cubic Ga4Zn3MgSc8 (Pm-3m, No. 221); DFT (PBEsol); density of electronic states g(E) within roughly 0.4 eV on either side of the Fermi level 0.655 states/eV per atom; Sc2ZnGa–Sc2MgGa mixing energy (Fm-3m endmembers as reference) -0.011 meV/atom
GeSi3C3Sn (Pm), Bi substituting for Sn, 1 in 4; optPBE-vdW (remark: doubtful: it includes the strain energy of another functional's geometry); ΔE_sub 1.09 eV
Mg2InCr3S8 (R-3m), Cl substituting for S (next to 3 Cr and 1 Mg), 1 in 16; hybrid DFT (HSE06) (remark: not the ground state); calculated largest energy gap near the Fermi level 1.375 eV; calculated HOMO-LUMO gap 0.000 eV; net spin magnetic moment per cell 19 μ_B; maximum local spin moment 3.306 μ_B
LaSeS (Cm); DFT (r2SCAN) (remark: doubtful); mh* (harmonic average over directions) 0.610 m0
triclinic PdNiPt2S8 (P-1, No. 2); HSE06+D3(BJ); volume per atom 16.2 Å3/atom
tetragonal Sn2Cu4Sr (I4/mcm, No. 140); DFT (r2SCAN); lattice parameter a 8.153 angstrom; lattice parameter c 7.786 angstrom; mass density 7.433 g/cm3; nearest-neighbor distance averaged over all atoms 2.652 angstrom; smallest interatomic separation 2.495 angstrom [lab value: a = 8.176, c = 7.799 Å (single crystal, diffraction)]
ZrTi2Te4 (C2/m); DFT (r2SCAN); density of electronic states g(E) within roughly 0.2 eV on either side of the Fermi level 0.714 states/eV per atom
trigonal InGeGaTe3 (P3m1, No. 156); r²SCAN-L; density of electronic states g(E) within roughly 0.4 eV on either side of the Fermi level 0.385 states/eV per atom